First-principles data

According to the bands' velocities (r2SCAN, with PBEsol's spin-orbit correction), cubic Ga1 Os1 (#221) has a ħω_p (r2SCAN, incl. any SOC correction) of 7.91 eV. According to r2SCAN+rVV10, Zn5SeS4 (I-4m2) has a magnetic moment per atom of 0.00 μB per atom. According to DFT (PBEsol), the (131) facet of C54 titanium disilicide has a surface energy γ of 2.00 J/m^2. According to r2SCAN+U+rVV10, triclinic Cu1 Lu3 O6 (#2) has a magnetic moment per atom of 0.00 μB per atom. At the r2SCAN+U level, NdFe3(BO3)4 (R32) shows a volume of 10.2 A^3/atom. Measurements on it find a volume of 10.07 Å³/atom (diffraction). According to r2SCAN+rVV10, monoclinic Ba2MgSi2O7 (barium magnesium disilicate) (#15) has a heat of formation of -3.27 eV per atom. According to Meep, on r2SCAN with the gap of HSE06, monoclinic Mo4 O15 Y2 (#14) has a flat-lens zone efficiency η under 633 nm illumination of 25.9 %. According to AMSET without the carriers' screening of phonons (r2SCAN's bands fitted to HSE06's, with spin-orbit coupling), rhombohedral ordered Cd0.8Zn0.2Se (#160) has a μp at 600 K from AMSET of 10 cm²/Vs, an AMSET power factor S²σ at optimal hole doping at 600 K of 6.8 μW/(cm K²), a p-type Seebeck coefficient S (10¹⁹ cm⁻³, 600 K, AMSET) of 382 uV/K, a peak p-type ZT at 600 K with an assumed lattice thermal conductivity of 0.27, a second-best-axis μp at 600 K computed with AMSET of 14 cm²/Vs and an inverse hole lifetime due to polar phonons in the impurity-free crystal at 600 K of 171.1 per ps. At the Boltzmann equation in r2SCAN level, Cu2CdSiTe2Se2 (C2) (temperature: 300) shows a κl,avg (300 K, phonon BTE, r2SCAN) of 3.44 W/m-K, a lattice contribution to the thermal conductivity along the least conducting axis at room temperature, calculated by solving the BTE with the r²SCAN functional of 3.14 W/m-K, a ratio of κL in the most conductive direction to that in the least conductive at room temperature (Boltzmann transport, r²SCAN) of 1.16, a mean ratio of phonon line width to phonon frequency at room temperature (DFT-BTE, r2SCAN) of 2.48 % and a fraction of the phonon thermal conductivity carried by interband tunneling at room temperature (r2SCAN BTE) of 2.45 %. At the r2SCAN meta-GGA level, hexagonal C1 Sb1 Sc2 (#194) shows a volume of 18.0 A^3/atom. At the r2SCAN+rVV10 level, the (10-11) facet of trigonal Fe2 Zn1 (#164) shows an electron work function of 4.01 eV. According to Boltzmann equation in r2SCAN+rVV10, chalcopyrite-ordered GaSb0.5As0.5 has a fraction of the phonon thermal conductivity carried by interband tunneling at room temperature (r2SCAN BTE) of 1.00 %, a ratio of κL in the most conductive direction to that in the least conductive at room temperature (Boltzmann transport, r²SCAN) of 1.14, a lattice contribution to the thermal conductivity along the least conducting axis at room temperature, calculated by solving the BTE with the r²SCAN functional of 19.90 W/m-K, a mean ratio of phonon line width to phonon frequency at room temperature (DFT-BTE, r2SCAN) of 0.50 % and a direction-averaged lattice thermal conductivity κL at room temperature from dispersion-corrected r2SCAN of 21.7 W/m-K. According to Meep, on r2SCAN+U with the gap of HSE06, orthorhombic Cr1 Fe1 O4 Zn1 (#74) has a polarization extinction ratio (PER) of the wire grid at 248 nm of 10.2 dB and a wire-grid transmission for the passed polarisation at 248 nm of 70 %. At the Eliashberg theory (on r2SCAN's linear response, with PBEsol's spin-orbit correction) level, tetragonal Hf1 Mg2 Zr2 (#139) shows a r2SCAN electronic specific heat coefficient γ, including any spin-orbit correction of 9.95 mJ/(mol K²), an anisotropic Eliashberg Tc with the r2SCAN functional (incl. SOC correction, if any) of 0.1 K, a λep of 0.35, a superconducting Tc within the isotropic approximation to Eliashberg theory of 0.0 K, a λep⟨(ħω)²⟩ in r²SCAN, including any correction for spin–orbit coupling of 96 meV² and a logarithmic average phonon frequency ω_log in r2SCAN, including any spin-orbit correction of 14.0 meV. According to r2SCAN meta-GGA, rhombohedral Au2 Pb2 Pd1 (#166) has a B0 of 86 GPa. At the r2SCAN meta-GGA level, the (100) facet of orthorhombic Co1 Si2 Tm1 (#63) (without spin polarization) shows an electron work function of 4.25 eV.